Within r2SCAN shifted to the HSE06 gap, SmScO3 [Pnma] is found to have a long-wavelength limit of the optical refractive index n∞ of 2.02, an ε∞ of 4.08, an index of refraction at 589 nm of 2.05, a birefringence in the long-wavelength limit of 0.050, an optical birefringence at 589 nm of 0.053 and an Abbe value of 44. When SmScO3 (Pnma) is measured, the refractive index is 2.07 (film, ellipsometry at 400 nm).